LaAu2AlGe (P4/nmm) | r²SCAN | shear modulus: 45.8 GPa | Young's modulus: 120 GPa | Poisson ratio: 0.31 | density: 10.1 g/cm³ | hydrostatic bulk modulus: 104 GPa | universal anisotropy index: 0.34
V4Si2N (Pbam) | r²SCAN | shear modulus: 134 GPa | Young's modulus: 332 GPa | Poisson ratio: 0.24 | density: 5.42 g/cm³ | hydrostatic bulk modulus: 209 GPa | universal anisotropy index: 0.22
YTaSi (P4/nmm) | r²SCAN | shear modulus: 61.8 GPa | Young's modulus: 157 GPa | Poisson ratio: 0.27 | density: 7.96 g/cm³ | hydrostatic bulk modulus: 112 GPa | universal anisotropy index: 2.1
Ca2CuGa7 (P4mm) | r²SCAN | shear modulus: 35.6 GPa | Young's modulus: 91.0 GPa | Poisson ratio: 0.28 | density: 5.55 g/cm³ | hydrostatic bulk modulus: 67.9 GPa | universal anisotropy index: 0.16
BaCaSi (Pnma) | r²SCAN | shear modulus: 20.3 GPa | Young's modulus: 50.6 GPa | Poisson ratio: 0.25 | density: 3.44 g/cm³ | hydrostatic bulk modulus: 33.2 GPa | universal anisotropy index: 0.38
Nb13In2 (P-1) | r²SCAN | shear modulus: 41.4 GPa | Young's modulus: 114 GPa | Poisson ratio: 0.38 | density: 8.63 g/cm³ | hydrostatic bulk modulus: 161 GPa | universal anisotropy index: 0.11
pentatungsten trisilicide (W5Si3) (I4/mcm) | r²SCAN | shear modulus: 136 GPa | Young's modulus: 353 GPa | Poisson ratio: 0.30 | density: 14.6 g/cm³ | hydrostatic bulk modulus: 287 GPa | universal anisotropy index: 0.12; vs measured: density 14.4 g/cm³ (298 K)
TaW3B4 (Pmm2) | r²SCAN | shear modulus: 211 GPa | Young's modulus: 525 GPa | Poisson ratio: 0.25 | density: 15.3 g/cm³ | hydrostatic bulk modulus: 344 GPa | universal anisotropy index: 0.19; vs measured: Ta0.25W0.75B (alloy, Cmcm): bulk modulus 340 GPa (radial X-ray diffraction in a diamond-anvil cell)
Sc3Pd2In (P4/mmm) | r²SCAN | shear modulus: 39.3 GPa | Young's modulus: 104 GPa | Poisson ratio: 0.32 | density: 6.59 g/cm³ | hydrostatic bulk modulus: 98.1 GPa | universal anisotropy index: 0.37
BaLa2WO7 (P2_1/c) | r²SCAN | shear modulus: 53.5 GPa | Young's modulus: 137 GPa | Poisson ratio: 0.28 | density: 7.30 g/cm³ | hydrostatic bulk modulus: 102 GPa | universal anisotropy index: 0.31
Mg2Au3Al2 (C2/m) | r²SCAN | shear modulus: 23.5 GPa | Young's modulus: 64.9 GPa | Poisson ratio: 0.38 | density: 9.09 g/cm³ | hydrostatic bulk modulus: 91.0 GPa | universal anisotropy index: 2.3
FeNi3Zn2 (P4/mmm) | r²SCAN | shear modulus: 60.7 GPa | Young's modulus: 163 GPa | Poisson ratio: 0.34 | density: 8.73 g/cm³ | hydrostatic bulk modulus: 169 GPa | universal anisotropy index: 3.1
Sc2FeGe2 (C2/m) | r²SCAN | shear modulus: 64.9 GPa | Young's modulus: 161 GPa | Poisson ratio: 0.24 | density: 5.53 g/cm³ | hydrostatic bulk modulus: 102 GPa | universal anisotropy index: 0.07
VFeSi (Amm2) | r²SCAN | shear modulus: 100 GPa | Young's modulus: 253 GPa | Poisson ratio: 0.27 | density: 6.10 g/cm³ | hydrostatic bulk modulus: 181 GPa | universal anisotropy index: 1.1
Ta3Cr8In (P3m1) | r²SCAN | shear modulus: 90.7 GPa | Young's modulus: 242 GPa | Poisson ratio: 0.33 | density: 10.8 g/cm³ | hydrostatic bulk modulus: 239 GPa | universal anisotropy index: 0.13
Ti2Pd9Sb (P4/mmm) | r²SCAN | shear modulus: 73.0 GPa | Young's modulus: 193 GPa | Poisson ratio: 0.32 | density: 10.7 g/cm³ | hydrostatic bulk modulus: 181 GPa | universal anisotropy index: 0.23